Calculations on MgSnH₃ (Cmcm, No. 63) (at 2 GPa) with DFT (PBE) yield a density of states N(E) averaged over approximately E_F ± 0.2 eV of 0.161 states/eV per atom.

Calculations on wurtzite SiGe (P63mc) with r2SCAN meta-GGA yield a V/N of 21.4 Å³/atom.

With HSE06@PBE, we obtain for AgInMo2O8 (I-4) (at 15 GPa) a computed smallest direct gap of 2.242 eV.

Calculations on AgCuIn₂ (Pmm2, No. 25) (at 16 GPa) with DFT (PBEsol) yield a density of states N(E) averaged over approximately E_F ± 0.2 eV of 0.236 states/eV per atom and a Fermi-surface average of v_F of 9.770 10⁵ m/s.

Calculations on ZrC (P63mc) (-3% biaxial strain in the (0001) plane, other dimensions held) with DFT (PBEsol) (remark: doubtful) yield a computed smallest direct gap of 0.635 eV.

Calculations on Ge3Si (P63mc) with DFT (PBE) yield a lowest zone-center optical phonon frequency (negative if imaginary) of 51.47 cm^-1.

With DFT (PBEsol), we obtain for PbZr₃C₂Ge₂ (Cmm2, No. 35) a density of states N(E) averaged over approximately E_F ± 0.2 eV of 0.575 states/eV per atom.

With r2SCAN meta-GGA, we obtain for ScCu2InO4 (C2/m) (+1% biaxial strain in the (010) plane) a lattice parameter a of 11.77 Å, a unit cell dimension b of 3.238 Å, a c lattice constant of 5.735 Å, a density ρ of 5.403 g/cm3, an average nearest-neighbor distance of 1.922 Å and a shortest In–neighbor distance in the first coordination shell of 2.180 Å.

With GFN1-xTB (tight binding), we obtain for MoSSe (P3m1) (+3% biaxial strain in the (0001) plane) (remark: doubtful: it relaxed to a cell whose proportions differ from the given one's by over 8%) a V/N of 20.0 Å³/atom.

Calculations on VHfSSe₃ (P3m1, No. 156) (spin polarization neglected) with PBE+D3(BJ) yield a V/N of 20.7 Å³/atom.

Calculations on AgCrS2 (R3m) with r2SCAN meta-GGA yield a largest local spin magnetic moment μ_spin of 3.001 Bohr magnetons. In the lab, it shows an ordered moment of 2.66 μB (for Cr, at 1.5 K, by neutron diffraction, on a powder).

With DFT (PBEsol), we obtain for MnNiZn₂Te₄ (Pmm2, No. 25) ((001)-plane biaxial strain: -2%) (remark: doubtful: the k-mesh, or the interpolation on it, may be too coarse) a total magnetic moment per atom of 0.42 μB/atom.

Calculations on Ge2SbGaTe5 (P3m1) (+1% biaxial strain in the (0001) plane) with vdW-DF-C09 yield a V/N of 28.6 Å³/atom.

With DFT (PBEsol), we obtain for LiBiHf₂O₆ (I4̄2m, No. 121) (at 16 GPa) an electron effective mass m* of 0.42 m₀.

With SevenNet-0 (machine-learned potential), we obtain for Co₄Cu (Cm, No. 8) (-2% [100] uniaxial strain) a ΔE vs. the undeformed cell of 2.345 meV/atom and an applied uniaxial stress (σ > 0 for tension) of -3.446 GPa.

Calculations on LaAlSi (I4₁md, No. 109) ((001)-plane biaxial strain: -1.2%) with DFT-LDA yield a strain perpendicular to the (001) plane of 0.694 %.

With r2SCAN meta-GGA, we obtain for ordered Hf₀.₂₅Zr₀.₅Ti₀.₂₅N (Pmm2, No. 25) (Pmm2 configuration, 46% heteroatomic pairs) a density of states N(E) averaged over approximately E_F ± 0.4 eV of 0.282 states/eV per atom.

With Stillinger-Weber (force field), we obtain for a two-dimensional crystal of molybdenum ditelluride (biaxial in-plane strain ε = +6%) a ΔE vs. the undeformed cell of 77.50 meV/atom and an average in-plane stress σ_2D (+ tensile, − compressive) of 4.934 N/m.

With LAK, we obtain for ordered Sc₀.₇₅In₀.₂₅N (P4/mmm, No. 123) (-1% [100] uniaxial strain) a computed smallest direct gap of 0.876 eV.

Calculations on Pb₂MgMoO₆ (I4/m, No. 87) with PET-OMat-S (machine-learned potential) yield a V/N of 13.0 Å³/atom.

With rev-vdW-DF2, we obtain for Li₂AgAl (F4̄3m, No. 216) a formation energy from the elements of -0.26 eV per atom.

With PBE+D3, we obtain for cuprite-type silver oxide (remark: doubtful) a V/N of 18.4 Å³/atom. Experimentally, it has a volume of 17.50 Å³/atom (diffraction).

With DFT (PBE), we obtain for WCrO₄ (Cmmm, No. 65) (+0.5% [001] uniaxial strain) a largest local spin magnetic moment μ_spin of 2.684 Bohr magnetons, a ΔE vs. the undeformed cell of 0.190 meV/atom and an applied uniaxial stress (σ > 0 for tension) of 1.029 GPa.

With PET-OMat-S (machine-learned potential), we obtain for Ba2TiTaO6 (P4/mmm) a bulk modulus B_0 of 158 GPa.